Calculated properties

Q: What does PET-OMat-S (machine-learned potential) give for Fe₂CoNi [I4/mmm, tetragonal]?
A: The volume per atom is 11 Å³/atom.

Task: estimate the rVV10 result for C₁₈H₁₀S₄ [P1̄, triclinic] (under 4 GPa pressure) (remark: doubtful).
Answer: harmonic average of the effective mass of holes over crystal directions 0.690 m₀

Task: estimate the GGA-PBEsol result for Nb₈Rh [Fmmm, orthorhombic].
Answer: softest optical mode frequency at q = 0 (negative if unstable) 122.5 cm^-1

Task: estimate the HSE result for Ti5Ga3 [Cmmm].
Answer: density of electronic states g(E) within roughly 0.2 eV on either side of the Fermi level 0.556 states/eV per atom

Task: estimate the DFT-LDA result for WOs₂Ni [P4/mmm, tetragonal] (in the WFe₂Ni lattice).
Answer: calculated bandgap energy 0.0 eV

Task: estimate the GGA-PBEsol result for Ga₂TaSbO₈ [Cmmm, orthorhombic] (under 6 GPa pressure).
Answer: volume per atom 11 Å³/atom

Task: estimate the DFT-LDA result for Mo5Ag3 [C2/m].
Answer: density of electronic states g(E) within roughly 0.2 eV on either side of the Fermi level 0.880 states/eV per atom

Task: estimate the r²SCAN result for SrCaMgAl₇ [P4̄m2, tetragonal] (under 6 GPa pressure).
Answer: density of electronic states g(E) within roughly 0.4 eV on either side of the Fermi level 0.220 states/eV per atom

Q: What does evGW0@PBEsol give for AuGaSnSe₄ [I4̄, tetragonal]?
A: The calculated bandgap energy is 1.2 eV.

Task: estimate the r²SCAN result for MgCuSTe [P4/mmm, tetragonal] (under 3 GPa pressure).
Answer: volume per atom 19 Å³/atom

Task: estimate the PET-OMat-S (machine-learned potential) result for MnCo2Ge [Fm-3m] (-1.5% biaxial strain in the (001) plane).
Answer: E(ε) − E(0) 3.925 meV atom⁻¹ and mean biaxial stress (tension positive) -3.399 GPa

Task: estimate the DFT-LDA result for Mg₄IrPtAl₂ [P6̄m2, hexagonal].
Answer: density of electronic states g(E) within roughly 0.2 eV on either side of the Fermi level 0.439 states/eV per atom

Q: What does PET-OMAD-S (machine-learned potential) give for KBaMo6Se6 [P-6]?
A: The C44 is 24.93 GPa, the Voigt-Reuss-Hill Poisson ratio ν_VRH is 0.229, the longitudinal acoustic velocity (polycrystalline average) is 3.544 km s⁻¹, the aggregate shear-wave velocity V_S is 2.100 km s⁻¹ and the elastic Debye temperature θ_D is 247.1 K.

Task: estimate the HLE17 result for C₈O₄Se₂ [Pnnm, orthorhombic] (remark: doubtful).
Answer: conduction-band effective mass 3.13 m₀

Q: What does r²SCAN give for Na2NiCrF7 [Imma]?
A: The unit-cell edge length a is 7.140 Å, the b is 10.20 Å, the cell parameter along the c axis is 7.380 Å, the density is 3.580 g/cc, the average nearest-neighbor distance is 1.994 Å and the d_min(Cr–first shell) is 1.909 Å.
Experimentally, Na2NiCrF7 (Imma) has a = 7.183, b = 10.224, c = 7.414 Å (diffraction, on the paper's own axes).

Q: What does HISS give for Ga₅B₃N₇P [P3m1, trigonal]?
A: The density of electronic states g(E) within roughly 0.4 eV on either side of the Fermi level is 0.047 states/eV per atom.

Q: What does HISS give for CoAg [P4/nmm, tetragonal] (in the CoPt lattice)?
A: The density of electronic states g(E) within roughly 0.2 eV on either side of the Fermi level is 0.314 states/eV per atom, the spin polarisation of the electronic states near the Fermi level is -40.90 % and the maximum spin magnetic moment on a single atom is 2.025 μ_B.

Q: What does HSE give for CsCaSbCl₆ [P312, trigonal]?
A: The calculated bandgap energy is 4.4 eV.

Q: What does r²SCAN give for ScAgV2O7 [C2] (-2.4% uniaxial strain along [100])?
A: The volume per atom is 14 Å³/atom.

Task: estimate the EAM (force field) result for Ti₄MoCo [Cmmm, orthorhombic].
Answer: softest optical mode frequency at q = 0 (negative if unstable) 68.12 cm^-1

Task: estimate the r²SCAN result for SnHg2ZnTe4 [P-4m2].
Answer: volume per atom 36 Å³/atom

Q: What does GGA-PBEsol give for Zr₂Cu₃AgSn₄ [C222, orthorhombic]?
A: The density of electronic states g(E) within roughly 0.2 eV on either side of the Fermi level is 0.430 states/eV per atom.

Q: What does MS-B86bl give for C₂₈H₁₀F₈Se₄ [P2₁/c, monoclinic] (remark: doubtful: it includes the strain energy of another functional's geometry)?
A: The heat of formation is -0.2 eV atom⁻¹.

Q: What does r²SCAN give for Pb₃SSe₂ [P3̄m1, trigonal] (+1.5% (0001) biaxial strain)?
A: The volume per atom is 29 Å³/atom.